Calculated properties

Calculations on SnSi4C5 (space group P3m1) (+2% uniaxial strain along [1-100]) with GFN1-xTB (tight binding) yield an average volume per atom of 12 A^3/atom.

Calculations on NbYO4 (space group #115) with GGA-PBEsol yield an average volume per atom of 11 A^3/atom. As measured, NbYO4 (C2/c) has a volume of 12.36 Å³/atom (diffraction).

With PET-OMat-S (machine-learned potential), we obtain for AuLiCl2 (space group #123) an average volume per atom of 19 A^3/atom.

With GGA-PBEsol, we obtain for simple cubic Sn an average volume per atom of 28 A^3/atom. In the lab, Sn (I41/amd) shows a volume of 27.06 Å³/atom (298 K, diffraction).

Calculations on T-phase FeBiO3 (at p = 1 GPa) with rev-vdW-DF2 yield an average volume per atom of 13 A^3/atom. As measured, FeBiO3 (R3c) at ambient pressure has a volume of 12.48 Å³/atom (diffraction).

With PET-OMAD-S (machine-learned potential), we obtain for NbWAsP3 (space group Cm) (+2.4% biaxial strain in the (001) plane) an average volume per atom of 16 A^3/atom.

With PET-OMAD-S+D3(BJ) (machine-learned potential), we obtain for Na2CO3 (space group C2/m) (+1% biaxial strain in the (010) plane) an average volume per atom of 11 A^3/atom. In experiments on unstrained Na2CO3 (C2/m), the volume is 11.52 Å³/atom (diffraction).

With PBE+D3(BJ), we obtain for SnCdBa2H8 (space group #99) an average volume per atom of 15 A^3/atom.

With GGA-PBE, we obtain for Mn2NdGe9 (space group #15) an average volume per atom of 20 A^3/atom.

Calculations on NbAg3S4 (space group #215) with GGA-PBE yield an average volume per atom of 29 A^3/atom.

Calculations on NbTaC2 (space group #166) with GGA-PBE yield an average volume per atom of 11 A^3/atom.

With GGA-PBE, we obtain for PtNi (space group #221) (at p = 1.5 GPa) an average volume per atom of 13 A^3/atom.

With PBE+D3(BJ), we obtain for In4TeSeS2 (space group #156) (ordered, space group P3m1, 12% unlike pairs) an average volume per atom of 29 A^3/atom.

Calculations on Ga3AlP4 (space group Amm2) with GGA-PBE yield an average volume per atom of 21 A^3/atom.

With MACE-MPA-0 (machine-learned potential), we obtain for TiSiO4 (space group P21) an average volume per atom of 18 A^3/atom.

With GGA-PBEsol, we obtain for Fe3InO6 (space group #146) an average volume per atom of 10 A^3/atom.

With PET-OMat-S (machine-learned potential), we obtain for Pd2CuAg (space group C2/m) an average volume per atom of 15 A^3/atom.

With PET-OMAD-S (machine-learned potential), we obtain for NbSiC2 (space group #156) (biaxially strained by +1% in the (0001) plane) an average volume per atom of 12 A^3/atom.

With GGA-PBEsol, we obtain for Al6GaScN8 (space group #6) an average volume per atom of 11 A^3/atom.

Calculations on NbVO4 (space group #65) (+1% axial strain in the [010] direction) with PET-OMat-S (machine-learned potential) yield an average volume per atom of 12 A^3/atom.

With PET-OMat-S (machine-learned potential), we obtain for HfZrN2 (space group #59) an average volume per atom of 12 A^3/atom.

Calculations on hexagonal La2O3 (space group P-3m1) (at 3 GPa) with PBE+D3(BJ) yield an average volume per atom of 16 A^3/atom. Measurements on La2O3 (Ia-3) at ambient pressure find a volume of 18.62 Å³/atom (diffraction).

Calculations on PbZnTe2 (space group I4/mcm) (at 2 GPa) with SevenNet-0 (machine-learned potential) yield an average volume per atom of 28 A^3/atom.

With PBE+D3(BJ), we obtain for ReSSe (space group Imm2) an average volume per atom of 19 A^3/atom.